DFT-HSE06 gives Pt3Au6ZnHg2 in Cmm2, No. 35 an atomic volume of 17.2 Å³/atom.
DFT-PBEsol gives ordered Cd0.5Zn0.5Se in P3m1, No. 156 an atomic volume of 25.2 Å³/atom.
BLYP gives GaAl2N3 in P4/nmm, No. 129 an atomic volume of 9.2 Å³/atom.
DFT-r2SCAN predicts that AlBAs2 in P-4m2, No. 115 (under uniaxial strain of -1.6% in the [001] direction) has an atomic volume of 18.0 Å³/atom.
DFT-HSE06 gives Ta5Mo3 in P4/mmm an atomic volume of 16.9 Å³/atom.
DFT-PBEsol gives BeHgS2 in I-42d an atomic volume of 18.8 Å³/atom.
PET-OMAD-S (machine-learned potential) gives ScTaP2 in R-3m, No. 166 an atomic volume of 16.7 Å³/atom.
MACE-MPA-0 (machine-learned potential) gives InGaS2Se in Cm, No. 8 (biaxially strained by +0.75% in the (001) plane) an atomic volume of 26.8 Å³/atom.
r2SCAN+SOC predicts that Y2Ir2Cu in Immm, No. 71 (under uniaxial strain of -4.5% in the [010] direction) has an atomic volume of 19.3 Å³/atom.
As measured, AlTaO4 (C2/m) has a volume of 11.73 Å³/atom (diffraction). PET-OMat-S (machine-learned potential) gives AlTaO4 in Cmmm, No. 65 an atomic volume of 10.6 Å³/atom.
In experiments on Bi2Se2Te (R-3m) at ambient pressure, the volume is 29.43 Å³/atom (diffraction). GFN1-xTB (tight binding) predicts that skippenite (Bi2Se2Te) in R-3m, No. 166 (at 3 gigapascals) has an atomic volume of 25.9 Å³/atom.
AM05 gives AgCuSc2Se4 in I-42m, No. 121 (under uniaxial strain of +1.5% in the [001] direction) an atomic volume of 25.3 Å³/atom.
PET-OMat-S (machine-learned potential) gives MgZnCdGe3As6 in P1, No. 1 an atomic volume of 25.2 Å³/atom.
DFT (LDA) predicts that Cs2K3NaH4F2 in C2, No. 5 has an atomic volume of 20.7 Å³/atom.
HSE12 predicts that Ge4C in R3m, No. 160 (biaxially strained by +1% in the (0001) plane) has an atomic volume of 18.5 Å³/atom.
rev-vdW-DF2 gives Zr2P2TeSe in Imm2 an atomic volume of 20.8 Å³/atom.